DFT results

r²SCAN gives Ga<sub>3</sub>AsS<sub>3</sub> [R3m] a shallow-donor binding energy in the hydrogenic effective-mass approximation of 30.4 meV, a hydrogenic donor radius of 21.0 Å and a total (electronic + ionic) dielectric constant ε<sub>0</sub> for screening of a point charge of 11.2.
r²SCAN predicts that TaGaN<sub>2</sub> [R3m] has an E<sub>form</sub> of -0.7 eV/atom.
r²SCAN predicts that Al<sub>4</sub>Ca<sub>3</sub>SrLi<sub>4</sub>N<sub>8</sub> [P1] has a magnetization M of 0.0 μB per atom.
r²SCAN gives PtPd<sub>2</sub>Ge<sub>3</sub> [Pnma] a volume of 16 Å^3/atom.
r²SCAN gives In<sub>2</sub>Se [P6<sub>3</sub>/mmc] a volume of 28 Å^3/atom.
r2SCAN+U predicts that WY<sub>3</sub>O<sub>7</sub> [Cmcm] has an E<sub>form</sub> of -3.5 eV/atom.
r²SCAN gives Hf<sub>11</sub>Sc<sub>3</sub>C<sub>13</sub> [R3m] a volume of 13 Å^3/atom.
As measured, ZrN (Fm-3m) has a bulk modulus of 248 GPa. r²SCAN predicts that ZrN [P63/mmc] has a bulk modulus B<sub>0</sub> of 258 GPa.